First-principles data

Q: What does PBEsol+D3(BJ) give for a sheet of SnSSe (+1.5% uniaxial strain in its plane, at right angles to a shortest lattice vector, other dimensions held)?
A: The calculated energy gap is 0.87 eV.

Task: estimate the PBEsol result for ordered In$_{0.5}$Al$_{1.5}$O$_{3}$ [R3].
Answer: lattice parameter a 4.965 Å, c lattice constant 13.32 Å, calculated density 5.111 g/cm3, mean NN distance 1.898 Å, smallest first-neighbour distance of oxygen 1.867 Å and maximum first-shell bond length around oxygen 2.066 Å

Task: estimate the PBEsol result for W7Mo [P-4m2] (-2% uniaxial strain along [110]).
Answer: energy difference ΔE with respect to the unstrained lattice 6.724 meV atom⁻¹ and stress along the uniaxial loading direction (positive for tension) -6.583 GPa

Task: estimate the PET-MAD-S 1.6 (machine-learned potential) result for platinum palladium silicide (PtPdSi$_{2}$) [Pmn2$_{1}$] (ε_[010] = -3%, uniaxial).
Answer: energy difference ΔE with respect to the unstrained lattice 7.492 meV atom⁻¹ and stress along the uniaxial loading direction (positive for tension) -5.444 GPa

Task: estimate the PET-OMAD-S (machine-learned potential) result for LiMg$_{14}$SbO$_{16}$ [P4/mmm] ((110) plane strained biaxially by +0.75%).
Answer: mean atomic volume 10.0 Å^3/atom

Task: estimate the PBE result for calcium palladium bromide (CaPdBr$_{6}$) [R$\bar{3}$] (remark: without LO-TO splitting).
Answer: ω$_{max}$(Γ) 227 cm^-1

Task: estimate the r²SCAN result for potassium bismuth hafnium oxide (KBiHf$_{2}$O$_{6}$) [Pmm2].
Answer: mean atomic volume 14.0 Å^3/atom

Q: What does PBEsol give for CrNbCSi [R3m] (-1.6% biaxial strain in the (0001) plane)?
A: The N(E) within ~0.2 eV of E$_{F}$ is 0.929 states/eV per atom, the average Fermi velocity is 2.663 10⁵ m/s, the spin polarization around the Fermi energy is -7.63 %, the highest spin magnetic moment among all atomic sites is 0.180 Bohr magnetons, the energy difference ΔE with respect to the unstrained lattice is 5.943 meV atom⁻¹ and the average in-plane stress (tensile positive) is -4.878 GPa.

Task: estimate the PBE+U result for SrMn$_{2}$Si$_{2}$O$_{8}$ [P1].
Answer: highest spin magnetic moment among all atomic sites 3.870 Bohr magnetons

Q: What does HSEsol give for tungsten vanadium oxide (WVO$_{4}$) [P2$_{1}$/c]?
A: The highest spin magnetic moment among all atomic sites is 1.917 Bohr magnetons.

Task: estimate the PBE result for HgSc2S4 [P-42m].
Answer: m$_{h}$* (harmonic average over directions) 1.531 m0, isotropic shear modulus μ (Hill approximation) 10.32 GPa, Hill-averaged Young's modulus 27.44 GPa, elastic constant C$_{11}$ 37.92 GPa and elastic constant C$_{12}$ 26.64 GPa

Q: What does PET-OMAD-S (machine-learned potential) give for potassium copper arsenide (K$_{2}$CuAs) [Cmcm] ((001) plane strained biaxially by -1.5%)?
A: The energy difference ΔE with respect to the unstrained lattice is 1.635 meV atom⁻¹ and the average in-plane stress (tensile positive) is -0.642 GPa.

Task: estimate the r²SCAN result for intermetallic Fe$_{6}$CoPt [P4/mmm] (remark: doubtful: it includes the strain energy of another functional's geometry).
Answer: formation energy from the elements -0.16 eV atom⁻¹

Task: estimate the rev-vdW-DF2 result for Pd2Se3S [P21] (+0.75% biaxial strain in the (001) plane) (remark: doubtful).
Answer: energy difference ΔE with respect to the unstrained lattice 0.954 meV atom⁻¹

Task: estimate the PBE+D3(BJ) result for InGaPSb [P3m1] (P = 6 GPa).
Answer: lowest Γ-point phonon frequency excluding acoustic modes (imaginary reported as negative) 33.11 cm^-1

Task: estimate the LDA result for 2H-tantalum disulfide.
Answer: mean atomic volume 18.4 Å^3/atom
As measured, TaS2 (P63/mmc) has a volume of 19.18 Å³/atom (diffraction).